DFT results

With M08-HX, we obtain for Sr2AuN (#160) a calculated electronic band gap of 3.12 eV. Calculations on Ge4Si3C (#6) with r2SCAN meta-GGA yield a shortest Si nearest-neighbour distance of 1.986 angstrom and a longest Si–neighbour distance in the first coordination sphere of 2.456 angstrom. With DFT-LDA, we obtain for Pb3Ge2Si (#156) a minimum optical phonon frequency ω_min at the Γ point (imaginary modes negative) of 31.38 cm⁻¹. Calculations on RbZnSb (#216) with r2SCAN meta-GGA yield an enthalpy of formation of -0.10 eV per atom. Calculations on SnSi3Ge2N8 (#6) with HSE06 hybrid DFT yield a theoretical Vickers hardness (H_v, empirical model) of 12.83 GPa, a longitudinal wave velocity of the polycrystalline aggregate of 8.302 km/s, a polycrystalline transverse sound velocity of 4.312 km/s and a Debye temperature from elastic constants of 628.5 K. With DFT-LDA, we obtain for Bi2O2BrI (#99) (remark: doubtful) a hole effective mass (harmonic mean over directions) of 0.652 m_0. With HSE06 hybrid DFT, we obtain for Mo2Cr3Fe (#166) a minimum optical phonon frequency ω_min at the Γ point (imaginary modes negative) of 103.7 cm⁻¹. With PET-OMat-S+D3(BJ) (machine-learned potential), we obtain for ordered Ge0.5Si0.5O2 (#65) (+1.5% shear strain between [001] and [100]) a Tr(κ_L)/3 at 300 K of 48.52 W/(m K) and a lattice thermal conductivity (κ_xx + κ_yy + κ_zz)/3 at 300 K with one isotope per element of 50.77 W/(m K). Calculations on WPd3 (P63/mmc) with r2SCAN+SOC yield an electronic density of states near the Fermi level (within about 0.2 eV) of 0.745 states/eV per atom. With GGA-PBEsol, we obtain for HgZnCdSe3 (Cc) (+1% uniaxial strain along [010]) a volume per atom of 26.3 A^3/atom. Calculations on MgTe (magnesium telluride) (#216) (+1.6% biaxial strain in the (001) plane, other dimensions held) with r2SCAN meta-GGA yield an average nearest-neighbor distance ⟨d_NN⟩ of 2.827 angstrom, a shortest Te nearest-neighbour distance of 2.827 angstrom and a longest Te–neighbour distance in the first coordination sphere of 2.827 angstrom. Calculations on ZrCuAuZn (#216) with WC yield an electronic density of states near the Fermi level (within about 0.2 eV) of 0.374 states/eV per atom and a Fermi velocity averaged over the Fermi surface of 5.240 10⁵ m/s. With AM05, we obtain for BaMnRhP2 (#119) a minimum optical phonon frequency ω_min at the Γ point (imaginary modes negative) of 92.51 cm⁻¹. Calculations on KLiCdSe2 (I-4m2) with DFT-LDA (remark: doubtful: it includes the strain energy of another functional's geometry) yield an enthalpy of formation of -1.01 eV per atom. Calculations on β-NbNO (+1% biaxial strain in the (010) plane) with HSE06 hybrid DFT yield a calculated electronic band gap of 2.92 eV. Experiment gives NbNO (P21/c) a band gap of 2.1 eV (film). Calculations on ordered AlP0.5As0.5 (#122) with PET-OMat-S+D3(BJ) (machine-learned potential) (remark: without LO-TO splitting) yield a highest-frequency Γ mode without LO–TO splitting of 433 cm⁻¹. Calculations on Mn2Ge (#194) (+1% biaxial strain in the (0001) plane, other dimensions held) with OFR2 yield a calculated electronic band gap of 0.00 eV. With DFT-LDA, we obtain for LaGa2AlSb4 (#12) (on the lattice of InGa2AlSb4) an electronic density of states near the Fermi level (within about 0.2 eV) of 0.495 states/eV per atom. With r2SCAN meta-GGA, we obtain for L12 TiNi3 (Pm-3m) an electronic density of states near the Fermi level (within about 0.2 eV) of 0.362 states/eV per atom and a Fermi velocity averaged over the Fermi surface of 2.237 10⁵ m/s. Calculations on Nb3Au (#223) (+1.5% biaxial strain in the (111) plane) with HSE06 hybrid DFT (remark: without LO-TO splitting) yield a highest-frequency Γ mode without LO–TO splitting of 195 cm⁻¹. With r2SCANh, we obtain for ordered ScTe0.5Se1.5 (#1) (-4.5% biaxial strain in the (010) plane) a calculated electronic band gap of 0.87 eV. With HSEsol, we obtain for Ti6FeRuRh4 (I4/mmm) a calculated electronic band gap of 0.00 eV. Calculations on Ag2CdSnTe3Se (#8) with GGA-PBEsol yield an enthalpy of formation of -0.18 eV per atom. With GGA-PBEsol, we obtain for V2Al5Zn (Cmmm) an electronic density of states near the Fermi level (within about 0.4 eV) of 0.469 states/eV per atom, a Voigt–Reuss–Hill shear modulus of 99.01 GPa, a modulus of elasticity (Hill average) of 236.1 GPa, a highest phonon frequency at q = 0 for the cell used in the calculation of 425.0 cm⁻¹, a Hill-averaged Poisson ratio of 0.192 and a longitudinal wave velocity of the polycrystalline aggregate of 7.704 km/s. Calculations on KCuO2 (potassium cuprate(III)) (#63) with GGA-PBEsol (remark: without LO-TO splitting) yield a highest-frequency Γ mode without LO–TO splitting of 666 cm⁻¹. With vdW-DF2, we obtain for Zr3PdPt2Zn3In3 (#44) an electronic density of states near the Fermi level (within about 0.4 eV) of 0.440 states/eV per atom. Calculations on HfZrZnAg (P4mm) (on the lattice of HfZrAuAg) with r2SCAN meta-GGA yield an electronic density of states near the Fermi level (within about 0.2 eV) of 0.337 states/eV per atom, a Fermi velocity averaged over the Fermi surface of 5.294 10⁵ m/s, a directionally averaged bare plasma frequency of 3.734 eV, a bare in-plane plasma frequency ω_p,ab of 4.337 eV, a free-carrier plasma energy in the c direction of 2.050 eV and a direction-averaged ρλ of 20.73 10⁻¹⁶ Ω m². Calculations on BaNa2La (#123) (on the lattice of BaCa2La) with MS1 yield an electronic density of states near the Fermi level (within about 0.2 eV) of 1.814 states/eV per atom and a Fermi velocity averaged over the Fermi surface of 2.184 10⁵ m/s. With GGA-PBEsol, we obtain for ilmenite-type calcium metastannate a minimum optical phonon frequency ω_min at the Γ point (imaginary modes negative) of 151.3 cm⁻¹, a Tr(κ_L)/3 at 300 K of 10.85 W/(m K), a κ_L (⊥ c, 300 K) of 12.04 W/(m K), a κ_ph ∥ c at 300 K of 8.468 W/(m K) and a lattice thermal conductivity (κ_xx + κ_yy + κ_zz)/3 at 300 K with one isotope per element of 11.00 W/(m K). In experiments on CaSnO3 (Pnma), the thermal conductivity is 0.03 W/(cm K) (337.4 K, specimen density 5.08 g/cm3, 0.57% water absorption, second run), the thermal conductivity is 0.0302 W/(cm K) (ceramic, 317.9 K, sample density 5.08 g/cm3, water absorption 0.57%, longitudinal heat flow) and the thermal conductivity is 0.0327 W/(cm K) (ceramic, 318.7 K, sample density 5.08 g/cm3, water absorption 0.57%, longitudinal heat flow). With GGA-PBEsol, we obtain for ordered Ta0.25Nb0.75Mo (#47) (+1.6% uniaxial strain along [010]) an electronic density of states near the Fermi level (within about 0.2 eV) of 0.605 states/eV per atom, an elastic strain energy of 3.205 meV/atom and a uniaxial stress (tension positive) of 3.469 GPa. With r2SCAN meta-GGA, we obtain for MnFe2Pt3 (#123) (remark: not the ground state) an electronic density of states near the Fermi level (within about 0.2 eV) of 0.692 states/eV per atom, a near-E_F spin polarization of -64.98 %, an elastic constant C11 of 170.7 GPa, an elastic constant C12 of 249.7 GPa, an elastic constant C13 of 132.9 GPa and an elastic constant C33 of 344.1 GPa. With r2SCAN+D3(BJ), we obtain for hexagonal Sb2Te (#164) (-1.6% uniaxial strain along [1-100]) a mean strain normal to the load axis of 0.616 %.